Simulation summary

Calculations on NbPt3 (I4/mmm) (+2.4% biaxial strain in the (001) plane) with DFT (PBEsol) yield a V/N of 15.6 Å³ per atom. In the lab, unstrained NbPt3 (P21/m) shows a volume of 15.35 Å³/atom (diffraction).
With DFT (r2SCAN), we obtain for BaCaAg2Te2F2 (P4mm) an E_form of -2.12 eV atom⁻¹.
With DD-RSH-CAM, we obtain for Mg2Al2Se5 (P-3m1) (at 2 GPa) a theoretical band gap of 2.70 eV.
Calculations on triclinic C24H18N6 (#2) (0.5 GPa) with HSEsol yield a theoretical band gap of 0.47 eV.
Calculations on orthorhombic InSnBi (#62) (+0.5% (010) biaxial strain) with DFT (PBEsol) yield a density of states N(E) averaged over approximately E_F ± 0.4 eV of 0.489 states/eV per atom.
With DFT (PBEsol), we obtain for hexagonal Y3CoAlS7 (#173) an E_form of -1.63 eV atom⁻¹.
With BEEF-vdW, we obtain for monoclinic Ba3HfZr2As6 (#12) a density of states N(E) averaged over approximately E_F ± 0.4 eV of 0.210 states/eV per atom.
With PET-OMat-S (machine-learned potential), we obtain for trigonal Ga2AlN3 (#156) (+1% (0001) biaxial strain) a total energy per atom referenced to zero strain of 2.888 meV atom⁻¹ and a half-trace of the in-plane stress tensor (compression negative) of 4.023 GPa.